Simulation summary

crystal; space group; method; remark; result; expt.
InNbF5 (indium niobium fluoride); Imma; hybrid DFT (HSE06); -; largest magnitude of the magnetisation integrated over one Nb-centred atomic sphere 0.46 μB; -
CaInUCl6 (calcium indium uranium chloride); P-31c; hybrid DFT (HSE06); -; largest magnitude of the magnetisation integrated over one U-centred atomic sphere 2.72 μB; -
HgInUBr6 (mercury indium uranium bromide); P-31c; hybrid DFT (HSE06); -; largest magnitude of the magnetisation integrated over one U-centred atomic sphere 1.23 μB; -
orthorhombic M-type lanthanum hexaferrite; -; hybrid DFT (HSE06); -; "largest magnitude of the magnetisation integrated over one Fe-centred atomic sphere 3.97 μB; largest magnitude of the magnetisation integrated over one O-centred atomic sphere 0.38 μB"; -
Ta4MoSe10; R3m; hybrid DFT (HSE06); -; largest magnitude of the magnetisation integrated over one Ta-centred atomic sphere 0.44 μB; -
Ba2RhN2; I4/mmm; hybrid DFT (HSE06); -; "largest magnitude of the magnetisation integrated over one Rh-centred atomic sphere 0.42 μB; largest magnitude of the magnetisation integrated over one N-centred atomic sphere 0.13 μB"; -
RbTl2Cu2F7; I4/mmm; hybrid DFT (HSE06); -; largest magnitude of the magnetisation integrated over one Cu-centred atomic sphere 0.83 μB; -
AgCuNiF6; P-31c; hybrid DFT (HSE06); -; "largest magnitude of the magnetisation integrated over one Ni-centred atomic sphere 1.77 μB; largest magnitude of the magnetisation integrated over one Cu-centred atomic sphere 1.19 μB; largest magnitude of the magnetisation integrated over one F-centred atomic sphere 0.14 μB"; -
SrMnCl4 (strontium manganese chloride); I4_1/amd; hybrid DFT (HSE06); -; largest magnitude of the magnetisation integrated over one Mn-centred atomic sphere 4.34 μB; -
CeCu6O8Br; Fm-3m; hybrid DFT (HSE06); -; largest magnitude of the magnetisation integrated over one Cu-centred atomic sphere 0.71 μB; -
K2Mn3(SO4)3(OH)2·2H2O; Cmc21; hybrid DFT (HSE06); -; largest magnitude of the magnetisation integrated over one Mn-centred atomic sphere 4.27 μB; -
CeNdO2Cl2; P4mm; hybrid DFT (HSE06); 4f moments left out; largest magnitude of the magnetisation integrated over one Ce-centred atomic sphere 0.94 μB; -
Cu2MgO4; Imma; hybrid DFT (HSE06); -; "largest magnitude of the magnetisation integrated over one Cu-centred atomic sphere 0.82 μB; largest magnitude of the magnetisation integrated over one O-centred atomic sphere 0.28 μB"; -
FeRu3O6; Cmmm; hybrid DFT (HSE06); -; "largest magnitude of the magnetisation integrated over one Fe-centred atomic sphere 3.49 μB; largest magnitude of the magnetisation integrated over one Ru-centred atomic sphere 1.19 μB"; -
CsYbCoO3 (cesium ytterbium cobalt oxide); Cmcm; hybrid DFT (HSE06); -; "largest magnitude of the magnetisation integrated over one Co-centred atomic sphere 2.42 μB; largest magnitude of the magnetisation integrated over one Yb-centred atomic sphere 0.97 μB"; -
CsAgF3 (cesium silver fluoride); I4/mcm; hybrid DFT (HSE06); -; "largest magnitude of the magnetisation integrated over one Ag-centred atomic sphere 0.57 μB; largest magnitude of the magnetisation integrated over one F-centred atomic sphere 0.10 μB"; -
Ca2AlWO6; P21/c; hybrid DFT (HSE06); -; largest magnitude of the magnetisation integrated over one W-centred atomic sphere 0.42 μB; -
Fe2(OH)3Cl; C2/m; hybrid DFT (HSE06); -; largest magnitude of the magnetisation integrated over one Fe-centred atomic sphere 3.48 μB; -
strontium cobalt tungstate; C2/m; hybrid DFT (HSE06); -; largest magnitude of the magnetisation integrated over one Co-centred atomic sphere 2.64 μB; Sr2CoWO6 (P21/c): ordered moment 2.35 μB (powder, for Co, 4 K, neutron diffraction)
FeIrO4 (iron iridium oxide); P2/c; hybrid DFT (HSE06); -; "largest magnitude of the magnetisation integrated over one Fe-centred atomic sphere 3.96 μB; largest magnitude of the magnetisation integrated over one Ir-centred atomic sphere 0.75 μB"; -
TlMoF4 (thallium molybdenum fluoride); C2/c; hybrid DFT (HSE06); -; largest magnitude of the magnetisation integrated over one Mo-centred atomic sphere 1.71 μB; -
(NH4)2CrF6; P-3m1; hybrid DFT (HSE06); -; largest magnitude of the magnetisation integrated over one Cr-centred atomic sphere 1.64 μB; -
CuZn2TeO6; P2_1/c; hybrid DFT (HSE06); -; largest magnitude of the magnetisation integrated over one Cu-centred atomic sphere 0.74 μB; -
Ni2Fe3W(PO4)6; R3; hybrid DFT (HSE06); -; "largest magnitude of the magnetisation integrated over one Fe-centred atomic sphere 4.06 μB; largest magnitude of the magnetisation integrated over one Ni-centred atomic sphere 1.77 μB; largest magnitude of the magnetisation integrated over one W-centred atomic sphere 0.43 μB"; -
Ti4GeTe8; R3m; hybrid DFT (HSE06); -; largest magnitude of the magnetisation integrated over one Ti-centred atomic sphere 0.91 μB; -
BaFeF5 (barium iron fluoride); C2/c; hybrid DFT (HSE06); -; "largest magnitude of the magnetisation integrated over one Fe-centred atomic sphere 4.10 μB; largest magnitude of the magnetisation integrated over one F-centred atomic sphere 0.10 μB"; -
FeGa(BO3)2; R-3; hybrid DFT (HSE06); -; largest magnitude of the magnetisation integrated over one Fe-centred atomic sphere 4.13 μB; -
CsAg3F6 (cesium silver fluoride); P1; hybrid DFT (HSE06); -; "largest magnitude of the magnetisation integrated over one Ag-centred atomic sphere 0.58 μB; largest magnitude of the magnetisation integrated over one F-centred atomic sphere 0.11 μB"; -
CaCo(AsO4)F; C2/c; hybrid DFT (HSE06); -; largest magnitude of the magnetisation integrated over one Co-centred atomic sphere 2.60 μB; -
EuCrAmZrO6; F-43m; hybrid DFT (HSE06); -; "largest magnitude of the magnetisation integrated over one Eu-centred atomic sphere 6.77 μB; largest magnitude of the magnetisation integrated over one Am-centred atomic sphere 5.96 μB; largest magnitude of the magnetisation integrated over one Cr-centred atomic sphere 2.36 μB"; -
C22H20CuN4O6; P-1; hybrid DFT (HSE06); -; largest magnitude of the magnetisation integrated over one Cu-centred atomic sphere 0.71 μB; -
Cs5PdO2Se; P4/mmm; hybrid DFT (HSE06); -; "largest magnitude of the magnetisation integrated over one Pd-centred atomic sphere 0.43 μB; largest magnitude of the magnetisation integrated over one O-centred atomic sphere 0.27 μB"; -